| Formula | Symmetry | Functional | Remark | Theoretical E_gap [eV] | measured |
|---|---|---|---|---|---|
| orthorhombic Sc11Ga20TcO48 | F222, #22 | HSE06 | - | 3.14 | - |
| rhombohedral Ba24Sr7PrO32 | R3m, #160 | r2SCAN0 | 4f levels left out | 0.00 | - |
| tetragonal BaY2PdO5 | P4/mbm, #127 | HSE06 | - | 4.02 | - |
| frohbergite (FeTe2) | - | HSE06 | - | 1.08 | band gap = 0.35 eV (electrical transport) |
| rhombohedral CaAgF3 | R3c, #161 | HSE06 | - | 4.32 | - |
| tetragonal Y4Se7 | P-4b2, #117 | HSE06 | - | 0.00 | - |
| monoclinic Tl2HfO3 | P2_1/m, #11 | G0W0 with spin-orbit coupling | - | 2.40 | - |
| monoclinic CuCdAlTe3 | Cm, #8 | HSE06+D3 | - | 1.65 | - |
| In4SeS5 | Pmmn | r2SCAN+rVV10 | - | 0.80 | - |
| tetragonal La2MgNi2 | P4/mbm, #127 | r2SCAN | - | 0.00 | - |
| CaMg2As2 | P-3m1 | G0W0 with spin-orbit coupling | - | 2.41 | - |
| cubic K3SbS4 | I-43m, #217 | HSE06 | - | 3.36 | - |
| trigonal ordered Cd0.2Zn0.8Te | P3m1, #156 | DD-r2SCANH with spin-orbit coupling | - | 1.85 | - |
| rhombohedral Hg6Tl | R-3, #148 | r2SCAN+rVV10 | - | 0.00 | - |
| schiavinatoite (NbBO4) | - | DD-r2SCANH with spin-orbit coupling | - | 4.72 | - |
| trigonal PrAl2Si2 | P-3m1, #164 | r2SCAN | 4f levels left out | 0.00 | - |